(110) gallium tantalate surface [I4_1md, no. 109], d_slab = 11.6 Å
functional: LDA
ionisation energy: 8.30 eV

Al2O3 [Pbcn], Zr substituting for Al, 1 in 16
functional: r2SCAN
net magnetic moment of the simulation cell (spin only): 1 Bohr magnetons

(10-10) MgZn2-type ScTc2 surface, d_slab = 13.5 Å
functional: WC
theoretical energy band gap: 0.00 eV
expt.: bulk ScTc2 (P63/mmc): band gap = 0 eV (a metal, no gap)

Zr5In [Cmmm, no. 65]
functional: vdW-DF3-opt2
density of states N(E) averaged over approximately EF ± 0.2 eV: 1.184 states/eV per atom

(100) Co3Ga surface [I4/mmm, no. 139], d_slab = 3.6 Å
functional: r2SCAN
density of states N(E) averaged over approximately EF ± 0.2 eV: 0.875 states/eV per atom
degree of spin polarisation around EF: -53.54 %
maximum local spin moment: 1.915 Bohr magnetons

Au4Cu [I4/mmm, no. 139], neutral vacancy on the gold sublattice (VAu) (next to 12 Au), calculated in a cell of 25 atoms
functional: r2SCAN
density of states N(E) averaged over approximately EF ± 0.4 eV: 0.260 states/eV per atom

Sr2Pt2GaAl [Ibam, no. 72]
functional: BEEF-vdW
density of states N(E) averaged over approximately EF ± 0.4 eV: 0.566 states/eV per atom

Sr2CoWO6 [I4/m], (100) surface, 11.0 Å film
functional: HISS
remark: not the ground state
maximum local spin moment: 2.647 Bohr magnetons

ScZnVO4 [Imma, no. 74], neutral scandium-on-vanadium antisite defect (Sc_V), calculated in a cell of 28 atoms
functional: r2SCAN
degree of spin polarisation around EF: 99.97 %
net magnetic moment of the simulation cell (spin only): 6 Bohr magnetons
maximum local spin moment: 1.608 Bohr magnetons

Nb4GeSe8 [P-1, no. 2], neutral vacancy on the selenium sublattice (VSe) (site 1 of 4), 26-atom cell, chemical potentials of the pure elements
functional: SevenNet-l3i5 (machine-learned potential)
remark: doubtful: it includes the strain energy of another functional's geometry
defect formation enthalpy ΔHf: 2.99 eV

Sc3Sb2S [P-3m1], neutral Sb vacancy, 24-atom cell
functional: PBEsol
density of states N(E) averaged over approximately EF ± 0.4 eV: 0.465 states/eV per atom

BaBi5 [Immm], (100) surface, 10.1 Å film
functional: PBEsol
surface energy γ: 0.39 J/m2

La2PSe [C2/c, no. 15]
functional: r2SCAN
density of states N(E) averaged over approximately EF ± 0.4 eV: 0.397 states/eV per atom

BaPd2Ga [R-3m], (11-20) surface, 4.4 Å film
functional: HSEsol+SOC
remark: doubtful: it includes the strain energy of another functional's geometry
surface energy γ: 0.97 J/m2

GaAlBN3 [Cc, no. 9], neutral boron-on-aluminum antisite defect (BAl), 36-atom cell, chemical potentials of the pure elements
functional: r2SCAN+rVV10
remark: doubtful: it includes the strain energy of another functional's geometry
defect formation enthalpy ΔHf: 1.70 eV

(110) Ti5Ru4Cu surface [P4/m, no. 83], d_slab = 14.4 Å
functional: HISS
electron work function: 3.82 eV

Cd2HgO3 [R-3m], (11-20) surface, 6.8 Å film
functional: vdW-DF2
surface energy γ: 0.83 J/m2

PbGeSi7C [Pm, no. 6]
functional: PBEsol
mean atomic volume: 19.9 Å³ per atom

RhNi3 [Pm-3m], (111) surface, 6.2 Å film
functional: r2SCAN+rVV10
remark: doubtful
μ_orb of the most magnetic element: 0.073 Bohr magnetons

(11-20) Cd2ZnSe3 surface [P3m1, no. 156], d_slab = 8.4 Å
functional: HISS
theoretical energy band gap: 2.75 eV
expt.: bulk Cd2ZnSe3 (alloy, P63mc): band gap = 1.99 eV (295 K, photoluminescence)

Ba4Sn3O10 [I4/mmm, no. 139], lead at the tin position (PbSn) (site 2 of 2), 1/6 substitution
functional: CAM-B3LYP
theoretical largest spacing between adjacent energy levels near the Fermi level: 5.552 eV
theoretical gap between the highest occupied and lowest unoccupied levels: 5.552 eV

(110) strontium peroxide surface [Immm, no. 71], d_slab = 9.1 Å
functional: MACE-MPA-0 (machine-learned potential)
surface energy γ: 0.44 J/m2

monoclinic tungsten diphosphide, scandium at the tungsten position (ScW), 8.33% Sc-doped
functional: MN15-L
remark: doubtful: the average over energy may be far from the value at the Fermi level itself, and can even change the other way
density of states N(E) averaged over approximately EF ± 0.4 eV: 0.294 states/eV per atom

Ta3Mn3Co3Al2Ga [Imm2]
functional: RPA@r2SCAN
E_mix (ref. TaMnCoGa and TaMnCoAl, both F-43m): 12.06 meV/atom

(10-10) Ti2NiAl3 surface [P6_3/mmc, no. 194], d_slab = 4.4 Å
functional: r2SCAN+SOC
magnetic moment: 0.37 Bohr magnetons per atom

(0001) Sc4Ir2Rh surface [R-3m, no. 166], d_slab = 7.3 Å
functional: HSE06
remark: doubtful: it includes the strain energy of another functional's geometry
surface energy γ: 1.17 J/m2

Tl8Ga [C2/m]
functional: SOGGA
density of states N(E) averaged over approximately EF ± 0.4 eV: 0.440 states/eV per atom

Ba3Zn2SnPb3 [Cm, no. 8]
functional: PBEsol
remark: doubtful: the cell and its end members may not have kept one structure
E_mix (ref. Ba3Zn2Sn4 and Ba3Zn2Pb4, both C2/m): -0.754 meV/atom

MnPt2Se6 [C2/m, no. 12], 2D form, N = 2 layers
functional: rev-vdW-DF2+U
magnetic moment: 0.33 Bohr magnetons per atom

WSi7C8 [Pm, no. 6], germanium at the carbon position (GeC) (site 2 of 8), 1/16 substitution
functional: rVV10
density of states N(E) averaged over approximately EF ± 0.4 eV: 0.175 states/eV per atom

TiNb3Al6Pt6 [Pmm2]
functional: r2SCAN+D3(BJ)
density of states N(E) averaged over approximately EF ± 0.4 eV: 0.591 states/eV per atom
E_mix (ref. Nb2Al3Pt3 and Ti2Al3Pt3, both Pmmn): -10.50 meV/atom

Ga3AlP3Sb [R3m], neutral Sb vacancy, 32-atom cell
functional: r2SCAN
remark: doubtful: the moment doesn't fit the electron count, so bands are partly filled on this k-mesh
net magnetic moment of the simulation cell (spin only): 1.221 Bohr magnetons
maximum local spin moment: 0.133 Bohr magnetons